1. rhombohedral ordered In₀.₄Ga₀.₆As₀.₂P₀.₈ (space group R3m): r2SCAN meta-GGA (remark: without LO-TO splitting) top zone-centre optical mode 373 cm-1
2. NbPtGa (space group F-43m): DFT (PBEsol) bulk modulus B0 184 GPa
3. chalcostibite CuS₂Sb, -2.4% [010] uniaxial strain, lateral dimensions fixed: DFT (PBEsol) min. optical phonon freq. at Γ (imag. as negative) 30.76 cm-1
4. tetragonal TeY₅ (space group P4/mmm): LAK N(E) within ~0.2 eV of EF 1.465 states/eV per atom
5. rhombohedral H₂HfTe (space group R3m): vdW-DF-cx calculated direct band gap 0.763 eV
6. cubic K₂PRb (space group Fm3̄m): HSE06 hybrid DFT lattice constant a 8.034 Å, mass density 2.493 g/cm^3, average nearest-neighbor distance 3.479 Å
7. cubic H₆KRhSr (space group F4̄3m), under biaxial strain of +3% in the (110) plane, other dimensions fixed: PBEsol+DMFT largest persistent d-electron local moment in the paramagnet 0.000 Bohr magnetons, max. d-shell μ_inst 1.055 Bohr magnetons
8. SrCa2F6 (space group P-31m): vdW-DF-cx Hill shear modulus 23.30 GPa, Hill-averaged Young's modulus 61.95 GPa, C11 109.0 GPa, C12 57.60 GPa, C13 50.92 GPa
9. orthorhombic IrLa₄Ru (space group Cmmm): vdW-DF formation enthalpy -0.49 eV per atom
10. tetragonal Ge₂HfSi₂W (space group P4mm), at the lattice parameters of NbWGe₂Si₂: DFT (PBEsol) N(E) within ~0.2 eV of EF 0.289 states/eV per atom, Drude ħω_p (rms average over x, y and z) 4.798 eV, bare in-plane plasma frequency ωp,ab 5.212 eV, Drude plasma energy ħω_p along the c axis 3.840 eV, bulk resistivity × MFP, directional mean 15.22 10⁻¹⁶ Ω m², product of resistivity and electron mean free path in the ab plane 13.25 10⁻¹⁶ Ω m²
11. monoclinic TaTi₂W₅ (space group C2/m): DFT-LDA N(E) within ~0.4 eV of EF 0.875 states/eV per atom
12. rhombohedral F₆PdSn (space group R3̄m): DFT-LDA calculated energy band gap 0.53 eV
13. tetragonal AuInNi₂ (space group P4/mmm), at the lattice parameters of Pd₂AuIn: r2SCAN meta-GGA calculated energy band gap 0.00 eV
14. monoclinic Pb₃S₂Se₄Sn₃ (space group C2), ε_biax = -0.5% in the (010) plane: r2SCAN meta-GGA atomic volume 27.7 Å^3/atom
15. hexagonal Hf₂MoP₅Ta₂ (space group P6̄m2): DFT (PBEsol) (remark: without LO-TO splitting) top zone-centre optical mode 409 cm-1
16. orthorhombic BaS₃Ti (space group Cmmm): r2SCAN meta-GGA atomic volume 22.7 Å^3/atom [expt.: BaS3Ti (P63/mmc): volume = 22.92 Å³/atom (diffraction)]